Computed values

At the r2SCAN level, BaB6 [Pm-3m] shows a V/N of 11.1 Å³ per atom. In experiments on it, the volume is 11.11 Å³/atom (diffraction).